DFT results

We ran SevenNet-l3i5 (machine-learned potential) on orthorhombic PbAl₂SnO₆ (space group Amm2) and found that its mean atomic volume is 12 A^3/atom.
We ran HSE06 hybrid DFT on trigonal In₅AlN₃As₃ (space group P3m1) and found that its mean atomic volume is 20 A^3/atom.
We ran r2SCAN meta-GGA on AlB7N8 (space group P3m1) (-0.5% biaxial strain in the (0001) plane) and found that its mean atomic volume is 6 A^3/atom.
We ran vdW-DF3-opt2 on monoclinic NaO₂F₂ (space group C2/m) and found that its mean atomic volume is 13 A^3/atom.
When sphalerite (ZnS) is calculated with MS-PBEl, the mean atomic volume is 20 A^3/atom. When it is measured, the volume is 19.78 Å³/atom (diffraction).
We ran DFT (PBEsol) on orthorhombic Ge₃S₂Se (space group Cmcm) and found that its mean atomic volume is 20 A^3/atom.
We ran BEEF-vdW on CsCl-type RhIn (space group Pm3̄m) (-1% biaxial strain in the (001) plane) and found that its mean atomic volume is 17 A^3/atom. Experiment gives unstrained RhIn (Pm-3m) a volume of 16.32 Å³/atom (diffraction).
We ran AM05 on tetragonal Cs₂SbO₃F (space group I4mm) and found that its mean atomic volume is 19 A^3/atom.
We ran optB88-vdW on tetragonal ZrGaAl₂ (space group I4/mmm) and found that its mean atomic volume is 18 A^3/atom.
We ran HSE06 hybrid DFT on cubic Ba₂ZrSnO₆ (space group Fm3̄m) and found that its mean atomic volume is 14 A^3/atom.
We ran SCAN+rVV10 on tetragonal MnFeAgAl₃ (space group I4/mmm) (remark: doubtful: the cell isn't fully relaxed) and found that its mean atomic volume is 14 A^3/atom.
We ran MACE-MPA-0 (machine-learned potential) on KNa2BiBr6 (space group R3) (+1.6% biaxial strain in the (0001) plane) and found that its mean atomic volume is 36 A^3/atom.
When Co2NiSi3P6 (space group C2) (-2.4% biaxial strain in the (010) plane) is calculated with r2SCAN meta-GGA, the mean atomic volume is 16 A^3/atom.
When trigonal Pt₃SSe₃Te₂ (space group P3m1) is calculated with DFT-LDA (remark: doubtful: it relaxed to a cell whose proportions differ from the given one's by over 8%), the mean atomic volume is 20 A^3/atom.
We ran r2SCAN meta-GGA on tetragonal ordered CdS₀.₆Se₀.₄ (space group I4̄m2) (-1% uniaxial strain along [001]) and found that its mean atomic volume is 27 A^3/atom.
When RbHSe (space group P-1) is calculated with HSE06 hybrid DFT, the mean atomic volume is 30 A^3/atom.